Calculated properties

With HSE06, we obtain for tantalum digermanide (TaGe2) (P4/nmm) (remark: doubtful: it includes the strain energy of another functional's geometry) an energy relative to the P6222 structure of 97.63 meV/atom.
With MACE-MPA-0 (machine-learned potential), we obtain for TaTi2SiC4 (P3m1) (-1.6% uniaxial strain along [0001]) a lowest optical phonon at the zone centre (negative if imaginary) of 75.59 cm⁻¹.
Calculations on hexagonal-diamond Ge (P63/mmc) with PBEsol (remark: without LO-TO splitting) yield a highest zone-center phonon of 288 cm-1. In experiments on Ge (P63/mmc), the highest zone-centre phonon is 299 cm⁻¹ (4-layer polytype, powder, Raman).
With HSE06, we obtain for AlPdMg4 (I422) a bulk modulus of 60 GPa.
Calculations on SnBaS2 (P2_1/m) with r²SCAN (remark: doubtful) yield a static dielectric constant of 37.
Calculations on Hg2La3 (I4/mmm) with PBEsol (remark: without LO-TO splitting) yield a highest zone-center phonon of 95 cm-1.
Calculations on Ga3Co4Ge (P4/mmm) ([110] axis strained by +1%, remaining dimensions unchanged) with HSE12s yield a magnetic moment of 1.0 μB/atom.
Calculations on In5N2As3 (Imm2) with PBEsol yield a lowest optical phonon at the zone centre (negative if imaginary) of 42.46 cm⁻¹.
Calculations on MoHfGe4 (C2/m) with HSE06 yield a formation energy of -0.2 eV/atom.
With r²SCAN, we obtain for ZnYAlCa (P4mm) a density of states within about 0.2 eV of the Fermi level of 0.514 states/eV per atom, a mean Fermi velocity of 4.408 10⁵ m/s, a Drude plasma energy (mean over directions) of 3.829 eV, a Drude plasma energy (in the basal plane) of 3.997 eV, a Drude plasma energy (along c) of 3.468 eV and a resistivity times mean free path, ρλ (mean over directions) of 18.34 10⁻¹⁶ Ω m².
Calculations on Sn2AuSb (R-3m) (+2% equibiaxial strain in (0001)) with HSE06 yield a computed band gap of 0.0 eV.
With HSE06, we obtain for NiGeO3 (R-3) a largest spin moment on one atom of 1.746 μB.